## ordered In₀.₅Ga₀.₂₅Al₀.₂₅N in P3m1, (112̄0) surface, 6.7 Å thick film
PBE results
calculated band gap: 0.97 eV

## α-zirconium, (0001) surface, 10.2 Å thick film
PBE results
calculated band gap: 0.00 eV
lab value: bulk Zr (P63/mmc): band gap = 0 eV (a metal, no gap)

## B1 aluminum nitride, (001) surface, 10.1 Å thick film
PBEsol results
calculated band gap: 3.38 eV
lab value: AlN (phase not stated): band gap = 6.0 eV (gate dielectric)

## ordered W₀.₅Mo₀.₅S₁.₅Se₀.₅ in Cm
PBE+D3(BJ) results
calculated band gap: 0.84 eV

## AsIn₃P₂ in Pm
PBE results
calculated band gap: 0.25 eV

## BaCdSbF in P4/nmm, (100) surface, 9.3 Å film
PBEsol results
calculated band gap: 0.81 eV

## MnNb, (010) slab, approximately 11 Å thick, {110} in cubic notation, with iron replacing the outermost manganese
PBE results
calculated band gap: 0.00 eV

## ordered Cd₀.₅Hg₀.₅S₀.₅Se₀.₅ in P3m1
HSE06 results
calculated band gap: 0.70 eV

## wurtzite CdTe in P63mc, (11-20) surface, 13.8 Å film
PBEsol results
calculated band gap: 1.35 eV
lab value: CdTe (P63mc): band gap = 1.47 eV (film, UV-Vis absorption)

## alpha-tin monoxide in P4/nmm, freestanding sheet, 1-layer slab
r2SCAN+D3(BJ) results
calculated band gap: 3.39 eV
lab value: SnO (P4/nmm): optical gap = 4.2 eV (nanostructure, 1 layer, electron energy-loss onset)

## CoCuO₄ in Cmmm, (100) surface, 9.1 Å thick film
revPBE results
calculated band gap: 0.00 eV

## ordered CuBr₀.₅I₀.₅ in P3m1
PBE results
calculated band gap: 0.70 eV

## Heusler Cu₂InSc, (110) surface, 8.9 Å thick film
PBEsol results
calculated band gap: 0.00 eV

## platinum disulfide (PtS₂) in P3̄m1, freestanding sheet, 2L
LDA results
calculated band gap: 0.69 eV
lab value: PtS2 (1T layered, P-3m1): band gap = 1.03 eV (few layers, film, 3.8 nm, 77 K, STS)

## rock-salt lead telluride in Fm3̄m
LDA results
calculated band gap: 0.59 eV
lab value: band gap = 0.32 eV (rock salt, 300 K)

## Al₃NiRu₂ in Cmmm, (100) surface, 6.2 Å thick film
PBEsol results
calculated band gap: 0.00 eV

## BN in F-43m, (110) surface, 5.1 Å film
PBE0@PBE results
calculated band gap: 4.78 eV
lab value: bulk BN (zincblende, F-43m): band gap = 6.2 eV (298 K)

## B-niobium(V) oxide in C2/c
WC results
calculated band gap: 2.47 eV
lab value: Nb2O5 (Pbam): band gap = 3.35 eV (powder, diffuse reflectance)

## ordered Cd₀.₅Hg₀.₅S₀.₅Te₀.₅ in P3m1
WC results
calculated band gap: 0.00 eV

## ordered In₀.₄Ga₀.₂Al₀.₄As in Cm, (010) surface, 4.1 Å thick film
HSE06@PBE results
calculated band gap: 2.32 eV

## cadmium (Cd) in I4/mmm, (001) surface, 13.0 Å thick film
LDA results
calculated band gap: 0.00 eV
lab value: bulk Cd (P63/mmc): band gap = 0 eV (a metal, no gap)

## RuPt in P-6m2, (11-20) surface, 5.5 Å film
LDA results
calculated band gap: 0.00 eV

## HgMg₂O₆Zn₃ in C2
HSE06@PBE results
calculated band gap: 2.19 eV

## hexagonal close-packed zinc, (0001) surface, 21.6 Å thick film
PBEsol results
calculated band gap: 0.00 eV
lab value: bulk Zn (P63/mmc): band gap = 0 eV (a metal, no gap)

## MoReS₄ in Pmma, freestanding sheet, 2L
LDA (VWN) results
calculated band gap: 0.00 eV

## ordered AlP₀.₅Sb₀.₅ in P3m1, (112̄0) surface, 18.4 Å thick film
PBEsol results
calculated band gap: 0.65 eV

## YBiGa2O6 in R3
PBE results
calculated band gap: 2.84 eV

## rutile titanium dioxide
HSE06 results
calculated band gap: 3.39 eV
lab value: band gap = 3.02 eV (rutile)

## ordered Sn₀.₂₅Si₀.₅Ge₀.₂₅O₂ in P1̄
HSE06@PBE results
calculated band gap: 4.40 eV

## ordered CdSe₀.₅Te₀.₅ in P3m1, (112̄0) surface, 13.3 Å thick film
HSE06@PBE results
calculated band gap: 1.81 eV

## Nb2AsP in Imm2, (010) surface, 8.5 Å film
r²SCAN results
calculated band gap: 0.00 eV

## LiSbSe2 in P21/m, (010) surface, 11.5 Å film
HSE06@PBE results
calculated band gap: 0.89 eV